Within HSE06@PBE, a 2D slab of ZrSSe is found to have an ionization potential of 6.37 eV.
Measurements on AlP (zincblende, F-43m) find a smallest direct gap of 3.62 eV (298 K). Within B3LYP, AlP in P63/mmc is found to have a calculated smallest direct gap of 2.152 eV.
alpha-WP2 was studied in PBE, where its shortest distance from P to its first shell of neighbours equals 2.200 Å and its longest distance from P to its first shell of neighbours equals 2.779 Å.
Sr2Cs5As3 in I4/mmm, tetragonal (+0.75% biaxial strain in the (100) plane) was studied in PBE, where its lattice constant c equals 26.87 Å, its density equals 4.040 g/cm³, its mean distance to the nearest neighbour equals 3.592 Å, its shortest distance from Cs to its first shell of neighbours equals 3.776 Å, its longest distance from Cs to its first shell of neighbours equals 4.036 Å and its strain normal to the (100) plane equals -0.626 %.
RuPd in P4/mmm, tetragonal (on the lattice of NiRu) was studied in PBEsol, where its mean distance to the nearest neighbour equals 2.559 Å and its mean distance from the Pd site to its 12 nearest neighbours equals 2.564 Å.
Within r²SCAN, ZrTaTi6Si8 in Pmm2 (at 8 GPa) is found to have a lattice constant a of 3.605 Å, a lattice constant b of 7.562 Å, a lattice constant c of 8.367 Å, a density of 5.708 g/cm³, a mean distance to the nearest neighbour of 2.603 Å and a shortest distance from Ti to its first shell of neighbours of 2.559 Å.
ZnMgO2 in Cm, monoclinic was studied in SevenNet-0 (machine-learned potential), where its energy of formation equals -2.07 eV per atom.
Within PET-MAD-S 1.6 (machine-learned potential), rock-salt TiN in Fm-3m (+2% biaxial strain in the (001) plane, other dimensions held) is found to have an energy relative to the unstrained cell of 14.43 meV/atom and a mean in-plane stress, positive in tension of 11.48 GPa.
Cd3MgTe4 in Cc, monoclinic was studied in PET-OMat-S (machine-learned potential), where its volume equals 35.9 Å³ per atom.
PCoO3 in P4mm, tetragonal (at 5 GPa) was studied in PBE, where its density of states within about 0.2 eV of the Fermi level equals 0.544 states/eV per atom.
Within PBE+D3(BJ), SnZrHfSe6 in P3m1, trigonal (+2% biaxial strain in the (0001) plane, other dimensions held) is found to have an energy relative to the unstrained cell of 8.118 meV/atom and a mean in-plane stress, positive in tension of 2.553 GPa.
Pb2RuTiO6 in I4/m was studied in RPBE, where its net moment equals 0.20 μB per atom.
Measurements on unstrained TiO2 (I41/amd) find a volume of 12.01 Å³/atom (diffraction). Within GFN1-xTB (tight binding), anatase TiO2 in I41/amd, tetragonal (-2.4% uniaxial strain along [001]) is found to have a volume of 10.1 Å³ per atom.
A 2D slab of GaInS2 (-0.5% uniaxial strain along a shortest lattice vector) was studied in PBEsol, where its ionization potential equals 6.22 eV.
Cd2SeTe in R3m, rhombohedral was studied in SCAN (remark: doubtful: it includes the strain energy of another functional's geometry), where its energy of formation equals -0.56 eV per atom.
Within PBE, Hf2BaCaO6 in P4/mmm, tetragonal is found to have an energy of formation of -3.32 eV per atom.
Zn2SSe in P4/mmm was studied in AM05, where its density of states within about 0.2 eV of the Fermi level equals 0.210 states/eV per atom.
Within r²SCAN, Zn4Cd3MgO8 in P3m1, trigonal is found to have a calculated band gap of 0.31 eV.
Within rigid-ion Morse (force field), MnZnTiO4 in Imma (+1.5% uniaxial strain along [001]) is found to have an energy relative to the unstrained cell of 1.091 meV/atom and a uniaxial stress, positive in tension of 2.089 GPa.
ZrNiLi2S4 in P2/m, monoclinic was studied in PBEsol, where its volume equals 16.5 Å³ per atom.
When Mn3Ca2O8 (C2/m) is measured, a = 11.023, b = 5.846, c = 4.943 Å (300 K, neutron powder diffraction, on the paper's own axes). Within PBEsol, Mn3Ca2O8 in C2/m, monoclinic is found to have a density of 4.202 g/cm³, a mean distance to the nearest neighbour of 1.934 Å, a lattice constant a of 10.95 Å, a lattice constant b of 5.808 Å, a lattice constant c of 4.919 Å and a β of the conventional cell of 109.6 °.
InScN2 in R-3m, rhombohedral was studied in PBEsol, where its lattice constant a equals 3.248 Å, its lattice constant c equals 15.55 Å, its density equals 6.582 g/cm³ and its mean distance to the nearest neighbour equals 2.261 Å.
Within PET-MAD-S 1.6 (machine-learned potential), Al5PAs2Sb2 in Cm, monoclinic (-2.4% uniaxial strain along [001]) is found to have an energy relative to the unstrained cell of 5.220 meV/atom and a uniaxial stress, positive in tension of -2.784 GPa.
Na3ScAs2 in Cmmm (at 8 GPa) was studied in r²SCAN, where its density of states within about 0.2 eV of the Fermi level equals 0.273 states/eV per atom.